Simulation summary

Q: What does HSEsol+SOC give for IrPdCuGa (space group F4̄3m) (+2% biaxial strain in the (001) plane)?
A: The average DOS within approximately ±0.2 eV of the Fermi level is 0.240 states/eV per atom, the Fermi velocity averaged over the Fermi surface is 7.579 10⁵ m/s, the strain energy is 7.438 meV atom⁻¹ and the mean in-plane stress (negative in compression) is 4.637 GPa.

Task: estimate the PBEsol result for chalcopyrite ZnGeAs₂ (space group I4̄2d) (+3.6% biaxial strain in the (110) plane, other dimensions held).
Answer: lowest zone-center optical phonon frequency (negative if imaginary) 72.10 cm⁻¹

Q: What does LDA give for InGa₂NAs₂ (space group Cm)?
A: The atomic volume is 19.4 Å^3/atom.

Task: estimate the HSE06 result for SnO₂ (space group C2/m).
Answer: theoretical lowest direct bandgap 3.641 eV
As measured, SnO2 (P42/mnm) has a band gap of 3.6 eV (n-type).

Task: estimate the PBEsol result for SiSe₂ (space group I4̄2d) (remark: without LO-TO splitting).
Answer: highest optical phonon frequency at Γ 443 cm⁻¹
Experimentally, SiSe2 (bulk chain structure of edge-sharing tetrahedra, Ibam) has a highest zone-centre phonon of 515 cm⁻¹ (Raman).

Task: estimate the rVV10 result for w-BN (space group P6₃mc).
Answer: atomic volume 6.0 Å^3/atom
In experiments on BN (F-43m), the volume is 5.91 Å³/atom (diffraction).

Q: What does HSE06 give for Hf₄O (space group Pm3̄m)?
A: The atomic volume is 18.3 Å^3/atom.

Q: What does PBEsol give for MnNi₇ (space group Fm3̄m) (-2.25% biaxial strain in the (001) plane, other dimensions held) (remark: without LO-TO splitting)?
A: The highest optical phonon frequency at Γ is 342 cm⁻¹.